- trigonal MgZn2Te3 (space group P-3m1): MACE-MPA-0 (machine-learned potential) formation energy -0.40 eV/atom
- monoclinic RhAgP2O8 (space group C2/m), +3% biaxial strain in the (001) plane: DFT-r2SCAN lattice constant a 8.207 Å, lattice constant b 5.364 Å, lattice constant c 6.777 Å, density 4.474 g/cm³, mean distance to the nearest neighbour 1.619 Å, shortest distance from O to its first shell of neighbours 1.506 Å
- chalcopyrite AgAlSe2 (space group I-42d), +0.5% uniaxial strain along [001]: WC volume 24.2 Å³/atom; vs observed: unstrained AgAlSe2 (I-42d): volume 23.83 Å³/atom (diffraction)
- tetragonal AlAu5P (space group P4/mmm): OFR2 density of states within about 0.2 eV of the Fermi level 0.346 states/eV per atom
- cubic dicobalt phosphide (space group Fm-3m): SevenNet-l3i5 (machine-learned potential) shear modulus (Hill average) 68.07 GPa, Young's modulus (Hill average) 183.0 GPa, highest zone-centre vibration of the computed cell 401.5 cm⁻¹, Poisson's ratio (Hill average) 0.344, longitudinal speed of sound in a polycrystal 6.344 km/s, transverse speed of sound in a polycrystal 3.094 km/s
- 36H-carborundum (space group P3m1), -1.5% biaxial strain in the (0001) plane: DFT-HSE06 mean electron effective mass 0.51 m_e; vs observed: unstrained SiC (phase not stated): electron mass 0.6 m_e (mean value)
- trigonal In2Ga3Al3P8 (space group P3m1): DFT-HSE06 formation energy -0.51 eV/atom
- orthorhombic SnAl2O4 (space group Cmcm): SevenNet-l3i5+D3(BJ) (machine-learned potential) volume 10.5 Å³/atom